First-principles data

orthorhombic germanium selenide by DFT-LDA => calculated minimum direct energy gap 0.805 eV; vs experiment: smallest direct gap = 1.15 eV (single crystal, room-temperature absorption)